DFT results

Calculations on TaNb4N5 [R-3m] (at 8 GPa) with r2SCAN meta-GGA yield an electronic density of states near the Fermi level (within about 0.2 eV) of 0.427 states/eV per atom.
With LDA (VWN), we obtain for L21 Ni2MnSn an electronic density of states near the Fermi level (within about 0.2 eV) of 0.693 states/eV per atom, a Fermi velocity averaged over the Fermi surface of 4.262 10⁵ m/s, a spin polarisation in the vicinity of the Fermi level of -27.40 % and a maximum local spin moment of 3.435 Bohr magnetons.
Calculations on Hg2Zn2SSe3 [Pm] with SevenNet-l3i5 (machine-learned potential) yield a Voigt–Reuss–Hill shear modulus of 16.27 GPa, a polycrystalline Young's modulus (Hill) of 44.06 GPa, a ν_H of 0.354, a longitudinal acoustic velocity (polycrystalline average) of 3.367 km/s, a transverse acoustic velocity v_T in polycrystalline form of 1.602 km/s and a θ_D^el of 180.6 K.
Calculations on WMoN2 [P-6m2] (-2.4% biaxial strain in the (0001) plane) with vdW-DF-C09 yield an electronic density of states near the Fermi level (within about 0.4 eV) of 0.469 states/eV per atom.
Calculations on W2MoGe3Si3 [Cm] (+0.75% biaxial strain in the (001) plane) with SevenNet-l3i5 (machine-learned potential) yield a cell volume per atom of 14.7 Å3/atom.
Calculations on TaNbB2 [Amm2] (+1% uniaxial strain along [100]) with DFT (PBEsol) yield an electronic density of states near the Fermi level (within about 0.2 eV) of 0.221 states/eV per atom, an elastic strain energy of 1.512 meV/atom and an axial stress under uniaxial loading (tensile positive) of 4.831 GPa.
Calculations on Ti6ZnAlC2 [P4/mmm] with DFT (PBEsol) yield an electronic density of states near the Fermi level (within about 0.2 eV) of 0.607 states/eV per atom.
Calculations on AsI3 [R-3] (+1.6% uniaxial strain along [1-100]) with r2SCAN+D3(BJ) (remark: doubtful) yield a harmonic mean of the directional hole effective masses of 1.510 m₀.
With DFT (PBEsol), we obtain for CoH3 [R-3c] an electronic density of states near the Fermi level (within about 0.4 eV) of 0.304 states/eV per atom.
With PET-MAD-S 1.6 (machine-learned potential), we obtain for LiNO3 [R-3c] (+2.25% uniaxial strain along [11-20]) an elastic strain energy of 1.376 meV/atom and an axial stress under uniaxial loading (tensile positive) of 1.952 GPa.
With PW91, we obtain for MnPd2Sb [P4/mmm] (spins alternating (110) planes) an electronic density of states near the Fermi level (within about 0.4 eV) of 0.598 states/eV per atom and a maximum local spin moment of 3.899 Bohr magnetons. Experimentally, MnPd2Sb (Fm-3m) has an ordered moment of 4.4 μB (for Mn, magnetic and neutron diffraction study).
Calculations on SnC7 [P-43m] with LAK yield a harmonic mean of the directional hole effective masses of 0.349 m₀, a Voigt–Reuss–Hill shear modulus of 198.1 GPa, a polycrystalline Young's modulus (Hill) of 475.6 GPa, a single-crystal elastic constant C11 of 508.5 GPa and a single-crystal elastic constant C12 of 142.5 GPa.
With DFT (PBE), we obtain for Pb2Si3 [Cm] (remark: doubtful) an electronic density of states near the Fermi level (within about 0.2 eV) of 0.075 states/eV per atom.
With PET-OMat-S (machine-learned potential), we obtain for Mn4CoPtNi2 [P4mm] a ΔH_f of -0.13 eV/atom.
Calculations on Rb2CsScF6 [I4/m] (-1.2% biaxial strain in the (110) plane) with DFT-LDA (remark: doubtful) yield a harmonic mean of the directional hole effective masses of 2.622 m₀.
With CHGNet 0.3.0 (machine-learned potential), we obtain for Ba [P63/mmc] a lowest Γ-point phonon frequency excluding acoustic modes (imaginary reported as negative) of 21.78 cm^-1.
Calculations on Sr3HfSn2O9 [P4/mmm] with DFT (PBEsol) yield a CBM effective mass of 0.27 m₀.
Calculations on CdZnTe2 [P3m1] with HSE06@PBE yield a computed energy gap of 1.57 eV.
Calculations on InAlSe3 [P63/mmc] (at 6 GPa) with GLLB-SC yield a computed min. direct gap of 1.094 eV.
With MACE-MPA-0 (machine-learned potential), we obtain for Fe3Co2Mn [P-3m1] a bulk modulus of 167 GPa.
With WC, we obtain for L10 FePt [P4/mmm] (+1.6% biaxial strain in the (001) plane, other dimensions held) a computed energy gap of 0.00 eV.
Calculations on YAl2GaN4 [I4/mmm] with r2SCAN meta-GGA yield a computed energy gap of 2.29 eV.
With DFT (PBE), we obtain for Sr2PtTeO6 [I4/m] (-1.5% biaxial strain in the (100) plane) an elastic strain energy of 4.492 meV/atom and a mean biaxial stress (tension positive) of -3.425 GPa.
Calculations on GeF2 [P212121] with HSE06@PBE yield a computed energy gap of 5.17 eV.
With PBE0@PBE, we obtain for a free-standing 2D crystal of WMoSe4 a computed min. direct gap of 2.730 eV.
With DFT-LDA, we obtain for SnSi4C3Ge2 [R3m] (at 8 GPa) a computed energy gap of 0.00 eV.
Calculations on CaS2 [I4/mmm] with MACE-MPA-0 (machine-learned potential) yield a ΔH_f of -1.24 eV/atom.
Calculations on In3GaAsSb3 [Cm] with DFT-LDA (remark: doubtful: it includes the strain energy of another functional's geometry) yield a ΔH_f of -0.13 eV/atom.
With r2SCAN meta-GGA, we obtain for TaCrMoC3 [P3m1] (-2% biaxial strain in the (0001) plane) a net magnetization of 0.33 μ_B/atom.
Calculations on Mg4AlNbO8 [I-4] (+1.12% shear strain between [001] and [100]) with HSE06@PBE yield a computed energy gap of 5.16 eV.
With PET-MAD-S 1.6 (machine-learned potential), we obtain for WPF [P-6m2] (remark: doubtful: it includes the strain energy of another functional's geometry) a ΔH_f of -0.51 eV/atom.
Calculations on SrMgSeTe [R3m] (on the lattice of BaMgSeTe) with PBE0@PBE yield a computed min. direct gap of 2.877 eV.